Calculations on Cu2Ga2Se3S (C2, monoclinic) with r2SCAN yield a calculated band gap of 0.7 eV. In experiments on CuGaS0.5Se1.5 (alloy, I-42d), the optical gap is 1.67 eV (absorption). With HSE06, we obtain for Fr2BaPbF6 (R3, rhombohedral) a calculated band gap of 6.0 eV. Calculations on digold sulfide (Au2S) (Pn-3m, cubic) (at 4 GPa) with HSE06 yield a calculated band gap of 2.8 eV. Calculations on Sr2AlNbO6 (Fm-3m) with evGW0@r2SCAN yield a calculated band gap of 5.2 eV. Calculations on wurtzite-derived Zn3MoN4 (-1% biaxial strain in the (001) plane) with vdW-DF3-opt2 yield a calculated band gap of 2.1 eV. Calculations on LaLuPS (R3m, rhombohedral) with SCAN yield a calculated band gap of 0.0 eV. Calculations on AlSbO4 (P21/c) with r2SCAN yield a calculated band gap of 2.7 eV. Calculations on half-Heusler YPdSb (F-43m) (-2.4% biaxial strain in the (001) plane) with r2SCAN+SOC (remark: doubtful: the gap is so narrow that the bands may be crossed or inverted) yield a calculated band gap of 0.1 eV. Calculations on Hf2SnSTeSe4 (P1, triclinic) with HSE06+D3(BJ) yield a calculated band gap of 0.0 eV. With r2SCAN+D4, we obtain for InAlP2 (R3m) (+3% biaxial strain in the (11-20) plane) a calculated band gap of 1.4 eV. Experiment gives In0.5Al0.5P (zincblende random alloy, F-43m) a smallest direct gap of 2.6 eV (film, low-temperature optical absorption). Calculations on MgCd3S4 (P3m1, trigonal) with HSE06 yield a calculated band gap of 2.5 eV. Calculations on caesium calcium iodide (CsCaI3) (Cmcm, orthorhombic) with RS-DDH yield a calculated band gap of 5.7 eV. With HSE06, we obtain for Ba4SSe3 (P4/mmm, tetragonal) (on the lattice of Sr4SSe3) a calculated band gap of 2.4 eV. With vdW-DF3-opt1, we obtain for Sn4SiGe5 (Imm2) a calculated band gap of 0.0 eV. Calculations on HfNb2WN4 (Pmm2, orthorhombic) with HSE06 yield a calculated band gap of 0.0 eV. Calculations on CsNaTa2O6 (Fm-3m, cubic) with HSE06 yield a calculated band gap of 3.4 eV.